First-principles data

1. ordered In$_{0.6}$Al$_{0.4}$Sb$_{0.4}$As$_{0.6}$ (space group R3m): PBEsol volume per atom 28.5 Å³/atom
2. LiO8 (space group C2), -0.8% biaxial strain in the (001) plane: PBEsol N(E) within ~0.2 eV of E$_F$ 0.271 states/eV per atom, E$_{strain}$ 0.343 meV/atom, mean in-plane normal stress in the tension-positive convention -0.704 GPa
3. BaZn$_2$Pb$_3$S$_6$ (space group C2/m): r²SCAN formation enthalpy -0.88 eV per atom
4. SrAgO$_2$ (space group P4/mmm): HSE06 B$_0$ 102 GPa
5. RbNaZnSe$_2$ (space group I$\bar{4}$m2): PBEsol zero-frequency electronic refractive index (directional average) 2.336
6. BTeF (space group P3m1): RPA@r2SCAN formation enthalpy -1.09 eV per atom
7. Ta$_2$WB$_2$ (space group P4/mbm): BEEF-vdW N(E) within ~0.2 eV of E$_F$ 0.224 states/eV per atom
8. rutile GeO2 (space group P42/mnm), +3% shear strain between [001] and [100]: MACE-MPA-0 (machine-learned potential) (remark: without LO-TO splitting) maximum zone-center phonon frequency (no LO-TO splitting) 776 1/cm [expt.: unstrained GeO2 (rutile-type, P42/mnm): highest zone-centre phonon = 873 cm⁻¹ (300 K, micro-Raman spectroscopy)]
9. CdInPSe (space group R3m): GAM harmonic average of the effective mass of holes over crystal directions 0.158 m0, Hill shear modulus 23.65 GPa, Young's modulus (Voigt–Reuss–Hill average) 60.64 GPa, elastic constant C$_{11}$ 83.19 GPa, elastic constant C$_{12}$ 29.56 GPa
10. RbLiGeF$_6$ (space group P312): r2SCAN+D3(BJ)-ATM effective mass of electrons 0.66 m0
11. Sc$_3$CuAl$_2$ (space group P4/mmm): HSE06 elastic constant C$_{33}$ 112.7 GPa, elastic constant C$_{44}$ 80.90 GPa, Poisson's ratio (Voigt–Reuss–Hill average) 0.244, longitudinal sound velocity v$_l$ (polycrystalline) 6.369 km s⁻¹, v$_t$ (polycrystal) 3.707 km s⁻¹, elastic Debye temperature θ$_D$ 460.7 K
12. BaCa$_4$Cd (space group P4/mmm), biaxially strained by -3% in the (001) plane: HSE06 theoretical band gap 0.00 eV
13. ordered Cd$_{0.5}$Hg$_{0.5}$S$_{0.5}$Te$_{0.5}$ (space group R3m): PBEsol (remark: without LO-TO splitting) maximum zone-center phonon frequency (no LO-TO splitting) 280 1/cm
14. 2H-tungsten diselenide, -1% uniaxial strain parallel to [0001]: r2SCAN+D3(BJ) E$_{strain}$ 0.410 meV/atom, σ$_{uniaxial}$ (tensile > 0) -0.568 GPa
15. RbCdSbCl$_6$ (space group P312): PBEsol (remark: doubtful) harmonic average of the effective mass of holes over crystal directions 5.573 m0
16. Nb$_3$Ir$_2$NiZnAl$_2$ (space group Amm2): HSE06 formation enthalpy -0.62 eV per atom